Simulation summary

Q: What does PBE give for Ti2B2C in No. 194?
A: The bulk modulus B is 247 GPa.

Task: estimate the a learned potential, harmonic, on a structure that the potential relaxed and DFT didn't result for W2Ti3O11Cl2 in No. 4.
Answer: lowest Γ-point optical phonon frequency from a machine-learned potential (negative if imaginary) 18 1/cm, highest Γ-point phonon frequency without LO-TO splitting (machine-learning potential) 1039 1/cm, phonon ω_min over cell-doubling q (ML potential, < 0 if imaginary) -94 1/cm, imaginary soft-mode frequency from an ML potential (most negative value, 0 if none) -94 1/cm and maximum phonon frequency (machine-learning potential) 1092 1/cm

Task: estimate the r2SCAN+rVV10 result for Ni16Ti7Si6 in No. 225.
Answer: cell volume per atom 11.9 Å³ per atom

Task: estimate the r2SCAN+rVV10 result for cyanuric chloride (C3N3Cl3) in No. 15.
Answer: cell volume per atom 16.6 Å³ per atom
In the lab, C3N3Cl3 (Pmmn) shows a volume of 21.63 Å³/atom (diffraction).